DFT-r2SCAN gives Ba at the K position (Ba_K) in Pd₂KO₃ (R3̄m, #166) (1 out of 8) a lattice constant a of 6.159 Å, a lattice constant c of 18.28 Å, a mean distance from the doped site to its 6 nearest neighbours of 2.692 Å and a change in volume per atom of 0.501 %.
DFT-PBEsol predicts that ZrZn₄Sb₂As₂ (P4/mmm, #123) has a lattice constant a of 3.936 Å and a lattice constant c of 12.66 Å.
DFT-r2SCAN gives Li substituting for Zn (site 2 of 5) in MgZn5S3Te3 (Pm) (1 in 10) a lattice constant a of 7.115 Å, a lattice constant b of 4.031 Å, a lattice constant c of 10.14 Å, a mean distance from the doped site to its 4 nearest neighbours of 2.554 Å and a change in volume per atom of -0.780 %.
DFT-r2SCAN gives Si at the P position (Si_P) in α-SnBaP₂O₈ (with 25% silicon) a lattice constant a of 8.285 Å, a lattice constant b of 5.331 Å, a lattice constant c of 7.853 Å, a mean distance from the doped site to its 4 nearest neighbours of 1.618 Å and a change in volume per atom of 1.490 %.
DFT (LDA) predicts that Hg at the Ga position (Hg_Ga) in ordered In₁.₅Ga₀.₅O₃ (R3, #146) (1 out of 4) has a lattice constant a of 5.396 Å, a lattice constant c of 14.20 Å, a mean distance from the doped site to its 6 nearest neighbours of 2.246 Å and a change in volume per atom of 2.716 %.
DFT-r2SCAN predicts that NaCl-type tin selenide has a lattice constant a of 6.008 Å, a density of 6.054 g/cm³, a mean distance to the nearest neighbour of 3.004 Å and a shortest distance between two atoms of 3.004 Å. In the lab, SnSe (Fm-3m) shows a = 6.02 Å (halite, 298 K). In the lab, SnSe (orthorhombic distorted rock salt, Pnma) shows a density of 6.18 g/cm³ (300 K).
DFT-PBEsol predicts that Fe at the Co position (Fe_Co) in CoIrV₆ (Pm3̄, #200) (1 out of 4) has a lattice constant a of 4.668 Å, a mean distance from the doped site to its 12 nearest neighbours of 2.592 Å and a change in volume per atom of 0.025 %.
DFT-PBE gives stishovite (silica) (biaxially strained by -3.6% in the (001) plane) a lattice constant a of 4.081 Å and a lattice constant c of 2.749 Å. When unstrained SiO2 (P42/mnm) is measured, a = 4.177, c = 2.666 Å (single crystal, 297 K, single-crystal X-ray diffraction).
DFT-PBE gives In2ScAlO4 (P-3m1) a lattice constant a of 3.062 Å and a lattice constant c of 13.26 Å.
DFT-PBEsol predicts that Ni7Si4 (P-6m2) has a lattice constant a of 3.822 Å and a lattice constant c of 9.697 Å.
DFT-PBEsol predicts that TiNbO4 (I-4m2) has a lattice constant a of 3.904 Å, a lattice constant c of 9.554 Å, a density of 4.669 g/cm³, a mean distance to the nearest neighbour of 1.988 Å and a shortest distance between two atoms of 1.988 Å.
DFT (LDA) predicts that ordered CdS₀.₂Te₀.₈ (R3m, #160) has a lattice constant a of 4.452 Å, a lattice constant c of 54.52 Å, a density of 5.879 g/cm³, a mean distance to the nearest neighbour of 2.694 Å and a shortest distance between two atoms of 2.499 Å.
DFT-PBEsol predicts that Nb₂MgO₅ (Cmcm, #63) has a lattice constant a of 3.709 Å, a lattice constant b of 10.85 Å, a lattice constant c of 9.779 Å, a density of 4.898 g/cm³, a mean distance to the nearest neighbour of 1.959 Å and a shortest distance between two atoms of 1.947 Å.
DFT-PBEsol gives YInN2 (P4/mmm) a lattice constant a of 3.367 Å, a lattice constant c of 4.762 Å, a density of 7.129 g/cm³, a mean distance to the nearest neighbour of 2.381 Å and a shortest distance between two atoms of 2.381 Å.
DFT-PBEsol predicts that zinc-blende BP (F-43m) has a lattice constant a of 4.521 Å, a density of 3.003 g/cm³, a mean distance to the nearest neighbour of 1.958 Å and a shortest distance between two atoms of 1.958 Å. Measurements on it find a = 4.54 Å (300 K) and a density of 2.97 g/cm³ (sphalerite, theoretical (X-ray) density).
DFT-PBEsol gives CdZn3S3Se (Cm) a lattice constant a of 25.79 Å, a lattice constant b of 3.906 Å and a lattice constant c of 6.781 Å.
DFT-PBEsol predicts that Cl at the O position (Cl_O) (site 2 of 4) in ordered Si₀.₂₅Ge₀.₇₅O₂ (C2, #5) (with 6.25% chlorine) has a lattice constant a of 7.128 Å, a lattice constant b of 7.287 Å, a lattice constant c of 7.562 Å, a mean distance from the doped site to its 2 nearest neighbours of 2.501 Å and a change in volume per atom of 11.73 %.
DFT-PBE predicts that ordered HfSi₀.₅Ge₀.₅ (Pmmm, #47) has a lattice constant a of 3.928 Å, a lattice constant b of 3.787 Å, a lattice constant c of 4.939 Å, a density of 10.35 g/cm³, a mean distance to the nearest neighbour of 2.728 Å and a mean distance from Hf to its 12 nearest neighbours of 2.998 Å.
DFT (LDA) gives LiCu₂Ni (P4/mmm, #123) a lattice constant a of 3.512 Å and a lattice constant c of 3.415 Å.
DFT-PBEsol predicts that Au substituting for Ag (14-fold site) in Mg3Ag4In (R-3m) (1 in 16) has a lattice constant a of 4.660 Å, a lattice constant c of 22.90 Å, a mean distance from the doped site to its 14 nearest neighbours of 3.034 Å and a change in volume per atom of -0.099 %.
DFT-r2SCAN gives Zn₂CdMgO₄ (Amm2, #38) a lattice constant a of 3.323 Å, a lattice constant b of 7.853 Å, a lattice constant c of 8.269 Å, a density of 5.101 g/cm³, a mean distance to the nearest neighbour of 1.989 Å and a shortest distance between two atoms of 1.966 Å.
DFT-PBE predicts that Ga at the Si position (Ga_Si) in MnP-type iridium monosilicide (Pnma, #62) (1 out of 16) has a lattice constant a of 5.617 Å, a lattice constant b of 3.221 Å, a lattice constant c of 6.380 Å, a mean distance from the doped site to its 8 nearest neighbours of 2.625 Å and a change in volume per atom of 0.135 %.
DFT-r2SCAN predicts that Hg at the Tl position (Hg_Tl) in AuCu3-type Tl₃La (1 out of 24) has a lattice constant a of 4.859 Å, a mean distance from the doped site to its 12 nearest neighbours of 3.416 Å and a change in volume per atom of -0.298 %.
DFT-r2SCAN gives Sb at the Bi position (Sb_Bi) in Bi₂Mg₂Ba (P3̄m1, #164) (1 out of 12) a lattice constant a of 4.869 Å, a lattice constant c of 8.285 Å, a mean distance from the doped site to its 4 nearest neighbours of 2.915 Å and a change in volume per atom of -0.419 %.
DFT-PBEsol predicts that Cl at the Se position (Cl_Se) in a sheet of GePtS₂Se₂ (1 out of 12) has a lattice constant a of 3.526 Å, a lattice constant b of 6.138 Å, a height between the outermost atoms of 2.962 Å, a mean distance from the doped site to its 3 nearest neighbours of 2.565 Å and a change in area per atom of -0.334 %.
DFT-PBEsol predicts that Sn at the In position (Sn_In) (site 2 of 2) in bixbyite indium oxide (1 out of 16) has a lattice constant a of 10.18 Å, a mean distance from the doped site to its 6 nearest neighbours of 2.104 Å and a change in volume per atom of 0.585 %.
DFT-PBEsol predicts that C at the O position (C_O) in eta-Pd₂Zr₄O (1 out of 4) has a lattice constant a of 12.40 Å, a mean distance from the doped site to its 6 nearest neighbours of 2.282 Å and a change in volume per atom of 0.447 %.
DFT-PBEsol predicts that manganese aluminum boride MAB phase (Cmmm, #65) has a lattice constant a of 2.870 Å, a lattice constant b of 10.99 Å and a lattice constant c of 2.798 Å. Experiment gives it a = 2.923, b = 11.07, c = 2.899 Å (powder X-ray diffraction, on the paper's own axes).
DFT-PBEsol gives Sb substituting for Si in Cu2ZnSiSe4 (I-4) (1 in 4) a lattice constant a of 5.568 Å, a lattice constant c of 11.05 Å, a mean distance from the doped site to its 4 nearest neighbours of 2.649 Å and a change in volume per atom of 2.891 %.
DFT-PBE predicts that B at the N position (B_N) (next to 6 Ti) in Al₂MoTi₃N₂ (P3m1, #156) (1 out of 8) has a lattice constant a of 3.021 Å, a lattice constant c of 13.56 Å, a mean distance from the doped site to its 6 nearest neighbours of 2.139 Å and a change in volume per atom of 1.497 %.
DFT-PBE gives In₂Ni₃Sb₂ (Cm, #8) a lattice constant a of 12.39 Å, a lattice constant b of 4.069 Å, a lattice constant c of 5.291 Å, a density of 8.361 g/cm³, a mean distance to the nearest neighbour of 2.597 Å and a β of the conventional cell of 104.9 °.
DFT-r2SCAN gives Se substituting for As in SrCu4As2 (R-3m) (1 in 8) a lattice constant a of 4.154 Å, a lattice constant c of 23.75 Å, a mean distance from the doped site to its 4 nearest neighbours of 2.508 Å and a change in volume per atom of 0.397 %.